Calculated properties

cubic Sr$_3$SbBr$_3$ (space group Pm-3m, #221); r2SCAN+D3(BJ); calculated width of the largest electronic gap close to E$_F$: 1.882 eV; calculated energy of the lowest unoccupied state relative to the highest occupied state: 1.882 eV
tetragonal CsCaHF$_2$ (space group P4/mmm, #123); r2SCAN0; calculated width of the largest electronic gap close to E$_F$: 6.618 eV; calculated energy of the lowest unoccupied state relative to the highest occupied state: 6.618 eV
β-gallium(III) selenide; r2SCANh; calculated width of the largest electronic gap close to E$_F$: 2.182 eV; calculated energy of the lowest unoccupied state relative to the highest occupied state: 2.182 eV [observed: band gap = 1.98 eV (β, 300 K, indirect, optical absorption)]
tetragonal lead titanate (space group P4mm, #99), Ce-for-Ti substitution, 25% Ce-doped; B1WC; calculated width of the largest electronic gap close to E$_F$: 2.687 eV; calculated energy of the lowest unoccupied state relative to the highest occupied state: 2.687 eV
monoclinic Na$_2$Li$_2$HfO$_4$ (space group C2/m, #12), neutral vacant O site (4-fold site), simulation box of 27 atoms; DFT-r2SCAN; calculated width of the largest electronic gap close to E$_F$: 2.885 eV; calculated energy of the lowest unoccupied state relative to the highest occupied state: 0.961 eV
InAl7PAs7 (space group Cm), neutral P-on-As antisite (site 2 of 5), 32-atom cell; DD-RSH-CAM; calculated width of the largest electronic gap close to E$_F$: 2.126 eV; calculated energy of the lowest unoccupied state relative to the highest occupied state: 2.126 eV
Ca3AsClBr2 (space group P4/mmm); DFT-HSE06; calculated width of the largest electronic gap close to E$_F$: 2.546 eV; calculated energy of the lowest unoccupied state relative to the highest occupied state: 2.546 eV
Ge6SSeTe4 (space group P3m1), Sn substituting for Ge (site 3 of 6), 4.17% Sn; r2SCANh; calculated width of the largest electronic gap close to E$_F$: 0.703 eV; calculated energy of the lowest unoccupied state relative to the highest occupied state: 0.703 eV
orthorhombic Mg$_3$Zn$_5$O$_8$ (space group Fmm2, #42), In-for-Mg substitution (site 2 of 2), 1 in every 6 substituted; HSE06+D3(BJ); calculated width of the largest electronic gap close to E$_F$: 2.452 eV; calculated energy of the lowest unoccupied state relative to the highest occupied state: 0.000 eV
W2Se3Te (space group P-6m2), As substituting for Se (site 3 of 3), 1 in 18; HSE06+D3(BJ) (remark: doubtful); calculated width of the largest electronic gap close to E$_F$: 0.769 eV
monoclinic Ge$_7$Si$_9$ (space group Cm, #8); DFT-r2SCAN; calculated width of the largest electronic gap close to E$_F$: 0.618 eV; calculated energy of the lowest unoccupied state relative to the highest occupied state: 0.618 eV
Sc2Al3N5 (space group Imm2); DFT-HSE06; calculated width of the largest electronic gap close to E$_F$: 3.889 eV; calculated energy of the lowest unoccupied state relative to the highest occupied state: 3.889 eV
monoclinic AgS$_2$ (space group Cc, #9); DFT (LDA); calculated width of the largest electronic gap close to E$_F$: 1.343 eV; calculated energy of the lowest unoccupied state relative to the highest occupied state: 1.343 eV
rock salt cadmium sulfide (space group Fm-3m, #225), W-for-Cd substitution, 1 in every 16 substituted; DFT-HSE06 (remark: doubtful: the moment doesn't fit the electron count, so bands are partly filled on this k-mesh); calculated width of the largest electronic gap close to E$_F$: 0.439 eV; calculated energy of the lowest unoccupied state relative to the highest occupied state: 0.000 eV; net magnetic moment of the simulation cell (spin only): 3 μ_B; maximum local spin moment: 2.056 μ_B [observed: undoped CdS (phase not stated): band gap = 2.4 eV (direct, bulk)]
1T-PtS2 (space group P-3m1); GW (G0W0 from r2SCAN); calculated width of the largest electronic gap close to E$_F$: 1.337 eV; calculated energy of the lowest unoccupied state relative to the highest occupied state: 1.337 eV [observed: band gap = 0.95 eV]
tetragonal K$_3$CrO$_8$ (space group I-42m, #121), neutral interstitial O, simulation box of 24 atoms; SCAN; calculated width of the largest electronic gap close to E$_F$: 2.052 eV; calculated energy of the lowest unoccupied state relative to the highest occupied state: 2.052 eV
monoclinic Cu$_2$CdGeSe$_2$Te$_2$ (space group C2, #5), Fe-for-Ge substitution, 1 in every 4 substituted; DFT-HSE06; calculated width of the largest electronic gap close to E$_F$: 0.651 eV; calculated energy of the lowest unoccupied state relative to the highest occupied state: 0.000 eV; net magnetic moment of the simulation cell (spin only): 4 μ_B; maximum local spin moment: 3.703 μ_B
Ca2AlBiO6 (space group P21/c), Sn substituting for Bi, 1 in 4; r2SCAN0 (remark: doubtful); calculated width of the largest electronic gap close to E$_F$: 3.125 eV
orthorhombic Cd$_6$SSe$_2$Te$_3$ (space group C222, #21), neutral vacant Cd site (next to 2 Se and 2 Te), simulation box of 24 atoms; DFT-HSE06; calculated width of the largest electronic gap close to E$_F$: 1.483 eV; calculated energy of the lowest unoccupied state relative to the highest occupied state: 1.483 eV
orthorhombic BaCrO$_4$ (barium chromate) (space group Pnma, #62), W-for-Cr substitution, 1 in every 8 substituted; DSH; calculated width of the largest electronic gap close to E$_F$: 6.518 eV; calculated energy of the lowest unoccupied state relative to the highest occupied state: 6.518 eV [observed: undoped BaCrO4 (Pnma): band gap = 2.6 eV]
orthorhombic Sr$_2$SnO$_4$ (strontium orthostannate) (space group Cmce, #64), Pb-for-Sn substitution, 1 in every 4 substituted; DFT-HSE06 (remark: doubtful: the cells may differ in a second way, such as a distortion that only some of them made, so their differences needn't come from the stated change); calculated width of the largest electronic gap close to E$_F$: 3.881 eV; calculated energy of the lowest unoccupied state relative to the highest occupied state: 3.881 eV [observed: undoped Sr2SnO4 (Cmce): optical gap = 4.6 eV (roughly, at an unstated temperature, by optical absorption)]
trigonal Sn$_5$S$_6$Se$_4$ (space group P-3m1, #164); RS-DDH; calculated width of the largest electronic gap close to E$_F$: 1.433 eV; calculated energy of the lowest unoccupied state relative to the highest occupied state: 1.433 eV [observed: SnS1.2Se0.8 (alloy, P-3m1): band gap = 1.71 eV (300 K, piezoreflectance)]
orthorhombic BaUSi$_2$O$_8$ (space group Cmcm, #63), Sb-for-Si substitution, 1 in every 4 substituted; DSH (remark: doubtful); calculated width of the largest electronic gap close to E$_F$: 3.647 eV
tetragonal Mg$_2$TiO$_4$ (magnesium orthotitanate) (space group P4$_1$22, #91); HLE16; calculated width of the largest electronic gap close to E$_F$: 3.345 eV; calculated energy of the lowest unoccupied state relative to the highest occupied state: 3.345 eV
orthorhombic Sn$_2$Bi$_{10}$Se$_9$O$_{12}$ (space group Amm2, #38), dopant pair: middle; PBE0-1/3; calculated width of the largest electronic gap close to E$_F$: 2.162 eV; calculated energy of the lowest unoccupied state relative to the highest occupied state: 2.162 eV
tetragonal AgAlGeSe$_4$ (space group I-4, #82), neutral vacant Ge site, simulation box of 35 atoms; DFT-HSE06; calculated width of the largest electronic gap close to E$_F$: 2.174 eV; calculated energy of the lowest unoccupied state relative to the highest occupied state: 2.174 eV [observed: undoped AgAlGeSe4 (phase not stated): optical gap = 2.02 eV (298 K)]
ZrMo2O8 (space group P-3m1), Zn substituting for Mo, 16.7% Zn; DD-RSH-CAM (remark: doubtful); calculated width of the largest electronic gap close to E$_F$: 3.212 eV
InAlN2 (space group Pmn21); DFT-HSE06; calculated width of the largest electronic gap close to E$_F$: 2.260 eV; calculated energy of the lowest unoccupied state relative to the highest occupied state: 2.260 eV [observed: Al0.5In0.5N (alloy, wurtzite, P63mc): optical gap = 2.56 eV (film, sputtered on sapphire, degenerate n-type 10^20-10^21 cm-3, Burstein-Moss shifted)]
BaMnCO3F2 (space group P63/m); HSE12; calculated width of the largest electronic gap close to E$_F$: 6.221 eV; calculated energy of the lowest unoccupied state relative to the highest occupied state: 6.221 eV; maximum local spin moment: 4.373 μ_B
orthorhombic CdZnSSe (space group Pmm2, #25), neutral vacant Zn site (site 3 of 3), simulation box of 24 atoms; PBEsol+U; calculated width of the largest electronic gap close to E$_F$: 1.112 eV; calculated energy of the lowest unoccupied state relative to the highest occupied state: 0.000 eV [observed: Cd0.5Zn0.5S0.5Se0.5 (wurtzite, P63mc): band gap = 2.45 eV (film, 300 K, optical transmission)]
Au4FBr3 (space group Cmm2), Hg substituting for Au (next to 2 Br), 1 in 16; HSE06+D3(BJ); calculated width of the largest electronic gap close to E$_F$: 1.232 eV; calculated energy of the lowest unoccupied state relative to the highest occupied state: 0.000 eV
orthorhombic Sc$_2$InAlN$_4$ (space group Cmmm, #65), Cd-for-Sc substitution, 1 in every 8 substituted; DFT-HSE06; calculated width of the largest electronic gap close to E$_F$: 2.228 eV; calculated energy of the lowest unoccupied state relative to the highest occupied state: 0.000 eV